DFT results

At the DFT-r2SCAN level, WMoSe$_2$Te$_2$ [Pm] (remark: doubtful: it includes the strain energy of another functional's geometry) shows a ΔH$_f$ of -0.43 eV/atom. At the PET-OMat-S (machine-learned potential) level, a two-dimensional crystal of TaTe$_2$ (tantalum ditelluride) [P6$_3$/mmc] (number of layers: 1) (remark: doubtful: it includes the strain energy of another functional's geometry) shows a ΔH$_f$ of -0.33 eV/atom. At the DFT-PBEsol level, AlGaO$_3$ [R3c] shows a ΔH$_f$ of -2.51 eV/atom. At the DFT-r2SCAN level, a two-dimensional crystal of Sc$_2$Ge$_2$S$_5$ [P$\bar{3}$m1] (number of layers: 1) (remark: doubtful: it includes the strain energy of another functional's geometry) shows a ΔH$_f$ of -1.23 eV/atom. According to r²SCAN+rVV10, TiNb2Al9 [C2/m] (remark: doubtful: it includes the strain energy of another functional's geometry) has a ΔH$_f$ of -0.47 eV/atom. Experiment gives PtAl2 (Fm-3m) a formation enthalpy of -252 kJ/mol (quoted from the de Boer and Pretorius compilations). At the DFT-PBEsol level, CaF2-type platinum dialuminide shows a ΔH$_f$ of -0.87 eV/atom. According to DFT-r2SCAN, Pt$_6$Si$_3$Ge [C2/m] (remark: doubtful: it includes the strain energy of another functional's geometry) has a ΔH$_f$ of -0.62 eV/atom. At the PET-OMat-S (machine-learned potential) level, Ag$_2$Bi$_2$SeS$_3$ [R$\bar{3}$m] shows a ΔH$_f$ of -0.23 eV/atom. Measurements on BeS (F-43m) find a formation enthalpy of -55.8 kcal/mol (298 K). According to DFT-PBEsol, zinc-blende beryllium sulphide (remark: doubtful: it includes the strain energy of another functional's geometry) has a ΔH$_f$ of -1.11 eV/atom. According to MACE-MPA-0 (machine-learned potential), Ag$_2$AlInO$_4$ [P$\bar{3}$1m] has a ΔH$_f$ of -1.61 eV/atom. According to r²SCAN+rVV10, Ge$_4$S$_2$SeTe [Pm] has a ΔH$_f$ of -0.20 eV/atom. According to PET-OMAD-S+D3(BJ) (machine-learned potential), Cs$_5$AgS$_3$ [P$\bar{6}$2m] has a ΔH$_f$ of -0.97 eV/atom. According to MACE-MPA-0+D3(BJ) (machine-learned potential), In3Sb3SeTe2S6 [Cm] has a ΔH$_f$ of -0.42 eV/atom. According to DFT-PBEsol, Cu$_2$Au$_7$Zn$_3$ [P$\bar{6}$2m] (remark: doubtful: it includes the strain energy of another functional's geometry) has a ΔH$_f$ of -0.05 eV/atom. At the rSCAN level, GeSiO$_4$ [C222$_1$] (remark: doubtful: it includes the strain energy of another functional's geometry) shows a ΔH$_f$ of -2.41 eV/atom. At the DFT-PBE level, SnGe [F-43m] (remark: doubtful: it includes the strain energy of another functional's geometry) shows a ΔH$_f$ of 0.04 eV/atom.